First-principles data

We ran PET-OMat-S (machine-learned potential) on Ga5NAs3Sb in R3m and found that its volume is 22 Å³/atom. When C14H16Cl2N2O6 in P-1 (1 GPa) is calculated with HSE06+D3, the volume is 9 Å³/atom. Experiment gives C14H16Cl2N2O6 (P-1) at ambient pressure a volume of 9.91 Å³/atom (180 K, diffraction). When Pb2CSn in Ama2 is calculated with DFT-PBEsol, the volume is 25 Å³/atom. We ran DFT (r2SCAN) on orthorhombic perovskite potassium niobium oxide (5 GPa) and found that its volume is 13 Å³/atom. In the lab, KNbO3 (Amm2) at ambient pressure shows a volume of 12.94 Å³/atom (diffraction).